Computed values

Within MACE-MPA-0+D3(BJ) (machine-learned potential), Al2YTiO6 (No. 44) is found to have an enthalpy of formation of -3.2 eV per atom.

Within PBEsol, Zn3LaSi2 (No. 191) is found to have an enthalpy of formation of -0.2 eV per atom.

Within r2SCAN, Ba3Ca3AlBiO2 (P-4m2) is found to have an enthalpy of formation of -1.5 eV per atom.

MgF2 (No. 74) (started as C2/m) was studied in revPBE+D3(BJ), where its enthalpy of formation equals -3.2 eV per atom. When MgF2 (P42/mnm) is measured, the formation enthalpy is -1113 kJ/mol (298 K).

Ga2Ca (No. 194) was studied in r2SCAN, where its enthalpy of formation equals -0.6 eV per atom. In the lab, it shows a formation enthalpy of -116 kJ/mol, or -0.402 eV per atom (give or take 0.05, at 298 K, by liquid-gallium solution calorimetry).

Within PBEsol, Al5GaN6 (P3m1) is found to have an enthalpy of formation of -1.4 eV per atom.

Within PBE+D4, Li2CuSb (No. 225) is found to have an enthalpy of formation of -0.3 eV per atom.

InCu2Ag (No. 216) was studied in PBE, where its enthalpy of formation equals 0.1 eV per atom.

Within MACE-MPA-0 (machine-learned potential), GeSb2Se2Te2 (R-3m) is found to have an enthalpy of formation of 0.0 eV per atom.

CdSnAsBi (R3m) was studied in PBEsol (remark: doubtful: it includes the strain energy of another functional's geometry), where its enthalpy of formation equals 0.0 eV per atom.

Sr2ScNbO6 (P4/mmm) was studied in revPBE (remark: doubtful: it includes the strain energy of another functional's geometry), where its enthalpy of formation equals -2.9 eV per atom.

Hg2AsBr (No. 156) was studied in MACE-MPA-0 (machine-learned potential), where its enthalpy of formation equals -0.2 eV per atom.

ZnPbSSe (No. 123) was studied in r2SCAN, where its enthalpy of formation equals -0.4 eV per atom.

Ta6CN2 (No. 162) (P-31m order with 33% unlike pairs) was studied in PBE, where its enthalpy of formation equals -0.8 eV per atom.

Within PBEsol, Ba3HfSnO7 (I4mm) is found to have an enthalpy of formation of -2.9 eV per atom.

Within MS2, MgSnSe2 (No. 166) (remark: doubtful: it includes the strain energy of another functional's geometry) is found to have an enthalpy of formation of -0.8 eV per atom.

CuSe (No. 186) was studied in PET-OMat-S (machine-learned potential) (remark: doubtful: it includes the strain energy of another functional's geometry), where its enthalpy of formation equals -0.1 eV per atom. In experiments on CuSe (P63/mmc), the formation enthalpy is -39.6 kJ/mol (at 298 K, by calorimetry).

Ge2Sb2SeTe4 (No. 8) was studied in PBEsol, where its enthalpy of formation equals -0.1 eV per atom.

Sn5Ge7 (P3) was studied in PET-OMAD-S (machine-learned potential), where its enthalpy of formation equals 0.1 eV per atom.

Within revPBE, ZrBaTe3 (No. 194) (remark: doubtful: it includes the strain energy of another functional's geometry) is found to have an enthalpy of formation of -1.2 eV per atom.

PtIrGeSi (No. 31) was studied in PET-OMat-S (machine-learned potential), where its enthalpy of formation equals -0.6 eV per atom.

Within PBE+D3(BJ), NbSSe (No. 187) is found to have an enthalpy of formation of -1.0 eV per atom.

NbC2 (No. 191) was studied in PBEsol, where its enthalpy of formation equals 1.1 eV per atom.

Within PBE, ordered Hf0.5Zr0.5I4 (No. 3) (remark: doubtful: it includes the strain energy of another functional's geometry) is found to have an enthalpy of formation of -1.1 eV per atom.